Simulation summary

VSnS2Se2 (P-3m1, No. 164) / DFT (LDA) / DOS within ~0.4 eV of EF: 0.391 states/eV per atom / spin polarization near the Fermi level: 62.47 % / largest single-site spin moment (m_max): 1.344 μ_B
W6Fe7 (10-11) (R-3m, No. 166), 12.0 Å thick / DFT-PBEsol / DOS within ~0.2 eV of EF: 1.178 states/eV per atom / spin polarization near the Fermi level: -11.63 % / largest single-site spin moment (m_max): 2.241 μ_B
TiHf2NbC4 (11-20) (R3m, No. 160), 6.4 Å thick / HSEsol (remark: doubtful: it includes the strain energy of another functional's geometry) / surface energy γ: 3.82 J/m2
Co5Ag3 (100) (Imm2, No. 44), 6.6 Å thick / SevenNet-0 (machine-learned potential) / surface energy γ: 1.56 J/m2
Na3TaS4 (100) (I-42m, No. 121), 15.4 Å thick / HISS (remark: doubtful: it includes the strain energy of another functional's geometry) / surface energy γ: 0.38 J/m2
Na3InP2 (P21/c, No. 14), Sn(In) defect (site 1 of 2), substituted fraction x = 1/8 / DFT-r2SCAN / calculated width of the largest electronic gap close to EF: 0.972 eV / calculated E_gap (HOMO-LUMO): 0.000 eV; vs experimental value: undoped Na3InP2 (P21/c): band gap 1.37 eV (powder, UV-Vis reflectance)
ZrV4Mo (F-43m, No. 216) / optB86b-vdW / DOS within ~0.4 eV of EF: 1.315 states/eV per atom
Ag2CuSn (Pmmn) / DFT-PBEsol / E_f: 0.01 eV atom⁻¹
In7GaP3As5 (P1, No. 1) / DFT-HSE06 / calculated width of the largest electronic gap close to EF: 0.780 eV / calculated E_gap (HOMO-LUMO): 0.780 eV
InAl3As2Sb2 (R3m, No. 160) / DFT-r2SCAN / calculated width of the largest electronic gap close to EF: 0.822 eV / calculated E_gap (HOMO-LUMO): 0.822 eV
CrCo2Zn2 (I4/mmm, No. 139) / DFT-HSE06 / DOS within ~0.4 eV of EF: 0.452 states/eV per atom
TaSn3S4Se4 (Pm, No. 6) / rVV10 / DOS within ~0.4 eV of EF: 0.268 states/eV per atom